rock-salt scandium monobismuthide (Fm-3m) by optB88-vdW => K0 62 GPa
HfSeTe (P3m1) by PBE+D3(BJ) => volume 26.4 Å3/atom
B1 potassium fluoride by WC => calculated lowest direct bandgap 6.248 eV [expt.: band gap = 10.9 eV]
Sn₂NTe (Pmm2) by SevenNet-l3i5 (machine-learned potential) (remark: without LO-TO splitting) => highest Γ-point phonon frequency 258 cm⁻¹
ordered HfSnS₂.₅Se₁.₅ (Pm) by r2SCAN+D3(BJ) => ρ_calc 5.694 g/cm3, average nearest-neighbor distance ⟨dNN⟩ 2.574 Å, lattice parameter along the a axis 6.472 Å, unit cell dimension b 3.685 Å, unit-cell edge length c 12.13 Å, cell angle beta (conventional cell) 91.16 °
potassium lutetium sulfide (KLuS₂) (R-3m) by PET-OMat-S+D3(BJ) (machine-learned potential) => volume 24.0 Å3/atom [expt.: volume = 24.61 Å³/atom (301 K, diffraction)]
TaWAl₄ (Cmmm), fixed TaWSi₄ cell by RPBE => density of electronic states g(E) within roughly 0.2 eV on either side of the Fermi level 0.879 states/eV per atom
FeNiB (Ima2), +2.4% (001) biaxial strain by LDA (VWN) => density of electronic states g(E) within roughly 0.2 eV on either side of the Fermi level 0.807 states/eV per atom, spin polarisation of the electronic states near the Fermi level -35.41 %, maximum spin magnetic moment on a single atom 1.731 Bohr magnetons
Pb₃Ge₃Si₄ (Imm2) by DFT-r2SCAN (remark: doubtful: it includes the strain energy of another functional's geometry) => formation energy per atom 0.27 eV per atom
In₂GaSb₃ (Cm) by HSEsol (remark: doubtful: the step to a band edge, which was taken from another method's bands, may not hold here) => calculated band gap 0.00 eV
ruthenium tetraoxide (RuO₄) (C2/c), under an applied pressure of 8 GPa by PET-OMat-S+D3(BJ) (machine-learned potential) => volume 12.2 Å3/atom
GeSb₂S₄ (R3m) by rVV10 (remark: doubtful: the gap is so narrow that the bands may be inverted) => direction-averaged hole mass mh (harmonic mean) 0.455 m₀
L12 PdCu3 (Pm-3m), +2% biaxial strain in the (111) plane by DFT-r2SCAN => volume 12.7 Å3/atom [expt.: unstrained PdCu3 (Pm-3m): volume = 12.56 Å³/atom (diffraction)]
B11 TiAg (P4/nmm), +0.75% (001) biaxial strain by PW91 => calculated band gap 0.00 eV
ordered Cs₀.₅Li₀.₅TaO₃ (Fm-3m) by DFT-PBEsol => volume 13.0 Å3/atom
ordered Si₀.₅Sn₀.₅ (P3m1), -1.5% biaxial strain parallel to (0001), zero out-of-plane strain by SevenNet-l3i5 (machine-learned potential) => strain energy 4.315 meV atom⁻¹, average in-plane stress (tensile positive) -1.708 GPa